Simulation summary

According to r2SCAN+rVV10, Sr$_2$MoO$_5$ in Pnma has a net spin moment of 0.00 Bohr magnetons per atom. At the phonons at Γ and the response to a field (r2SCAN+rVV10) level, MgCdSe2 in P-4m2 (temperature: 300, carriers: electrons, doping: 19) shows a static dielectric constant used in AMSET of 8.0 and an effective polar-optical-phonon (POP) energy of 29 meV. According to r2SCAN meta-GGA, Nb7Ru6B8 in P6/m has a shear modulus of elasticity of 170 GPa and a Young modulus of 427 GPa. At the r2SCAN meta-GGA level, potassium plumbite in P$\bar{1}$ shows a heat of formation of -1.41 eV per atom. According to r2SCAN meta-GGA, Mn$_2$SbTe in P$\bar{6}$m2 has a bulk modulus B of 55 GPa. At the r2SCAN meta-GGA level, the (110) surface of Fe2MnGe in Fm-3m (remark: on (110), N next to Mn, H to Fe and Mn) shows a r²SCAN barrier height ΔE‡ for dissociating adsorbed NH$_3$ of 1.05 eV, an energy barrier for dissociating gaseous NH$_3$ on the surface (r²SCAN) of 0.13 eV and a TS energy for NH$_3$ bond scission calculated with the r2SCAN meta-GGA of 0.131 eV. At the r2SCAN meta-GGA level, CrB-type ScSi in Cmcm shows a heat of formation of -0.87 eV per atom. According to QSGW, bismuth tellurium chloride in P6$_3$mc has a calculated E$_{gap}$ of 2.19 eV. Experimentally, it has a band gap of 0.77 eV (an absorption edge that doping may raise slightly, at 5 K, by infrared transmission, on thin flakes). According to r2SCAN meta-GGA, SrMg$_8$Ag$_4$ in I4/mmm has a density ρ of 4.23 g/cc, a decomposition energy ΔE$_d$ (compound minus competing phases) of 23 meV atom⁻¹, an atomization energy per atom of 2.23 eV per atom and an electronic DOS g(E$_F$) of 0.48 per eV per atom. At the r2SCAN+rVV10 level, an In$_5$P$_3$Te$_3$(010) slab in Cm shows an E$_{surf}$ of 0.61 J/m^2. At the r2SCAN+rVV10 level, Ca2Sb2S5 in P21/c shows a density ρ of 3.56 g/cc, a decomposition energy ΔE$_d$ (compound minus competing phases) of 1 meV atom⁻¹ and an atomization energy per atom of 4.10 eV per atom. In the lab, it shows a density of 3.52 g/cm³ (X-ray density, X-ray diffraction). At the RPBE against the same mixture relaxed again level, kotulskite (palladium monotelluride) in P6$_3$/mmc (compare: mixture) shows a RPBE energy relative to the mixture of competing phases of 18 meV atom⁻¹. According to HSE06 hybrid DFT, magnesium monoxide has a net spin moment of 0.00 Bohr magnetons per atom. According to r2SCAN meta-GGA, BaMg$_2$Zn$_3$ in Cmcm has a density ρ of 4.46 g/cc, a decomposition energy ΔE$_d$ (compound minus competing phases) of 11 meV atom⁻¹, an atomization energy per atom of 1.82 eV per atom and an electronic DOS g(E$_F$) of 0.50 per eV per atom. According to r2SCAN+rVV10, Cd$_2$Al$_2$S$_5$ in R3m has a density ρ of 3.84 g/cc, a decomposition energy ΔE$_d$ (compound minus competing phases) of 158 meV atom⁻¹ and an atomization energy per atom of 3.75 eV per atom. According to r2SCAN+rVV10, a BiHg$_4$S$_2$Cl$_5$(10$\bar{1}$) slab in P2$_1$ (remark: about 0.4 eV more on a face of like energy) has an EA (semi-local DFT) of 4.02 eV and an E$_{vac}$ − E$_{VBM}$ (semilocal DFT) of 6.79 eV. At the harmonic phonons (r2SCAN+U, with PBEsol+U's Born charges) level, SrMn$_2$(PO$_4$)$_2$ in P$\bar{1}$ shows a lowest ω$_{opt}$(Γ) (r2SCAN+U, < 0 if imaginary) of 45 cm^-1, an ω$_{max}$(Γ) (r2SCAN+U, no LO-TO splitting) of 1180 cm^-1, a min ω$_{ph}$(q) over cell-doubling q (r2SCAN+U, < 0 if imaginary) of 30 cm^-1, a frequency of the most unstable phonon mode from r²SCAN+U (negative, or 0 if all modes are stable) of 0 cm^-1, an upper limit of the r²SCAN+U phonon spectrum of 1182 cm^-1 and a r²SCAN+U mean phonon frequency ⟨ω⟩ of 439 cm^-1. According to r2SCAN meta-GGA, Ni$_4$Pt$_5$ in I4/mmm has a largest site-resolved magnetic moment of 1.02 Bohr magnetons, a magnetization of 0.46 T, a magnitude of the spin polarization at the Fermi level of 40 % and an energy of the lowest non-ferromagnetic order relative to the ferromagnetic state of 7 meV per magnetic atom. According to r2SCAN meta-GGA, Pu$_2$B$_3$C$_2$ in Cmmm has an elongation of the Wulff shape of 1.73, a flatness of the crystal's equilibrium form of 1.08, a surface area fraction of the dominant form on the equilibrium crystal shape of 73 %, a ⟨γ⟩_Wulff of 1.37 J/m^2 and an energy of formation of a 5 nm nanocrystal of -0.302 eV per atom. According to HSE06 hybrid DFT, NaSr$_4$B$_3$N$_6$ in Im$\bar{3}$m has a calculated smallest direct band-gap energy E$_g$,dir of 4.00 eV. According to RPBE, YCu$_4$Ge$_2$ in P4$_2$/mnm has a DFT-RPBE adsorption energy E$_{ads}$ of H of -0.208 eV, a CO adsorption energy (RPBE) of -0.63 eV and a relative adsorption energy E$_{ad}$(H) − E$_{ad}$(CO) at the RPBE level of 0.42 eV. According to r2SCAN meta-GGA, Th$_2$Cu in I4/mcm has a shear modulus of elasticity of 31 GPa and a Young modulus of 81 GPa. According to r2SCAN meta-GGA, chalcopyrite copper aluminium disulphide has a density ρ of 3.50 g/cc, a decomposition energy ΔE$_d$ (compound minus competing phases) of -64 meV atom⁻¹ and an atomization energy per atom of 4.32 eV per atom. Experimentally, it has a density of 3.47 g/cm³ (chalcopyrite). At the r2SCAN+rVV10 level, Hg$_8$Cd$_3$PtTe$_8$S$_4$ in Cm shows a net spin moment of 0.00 Bohr magnetons per atom.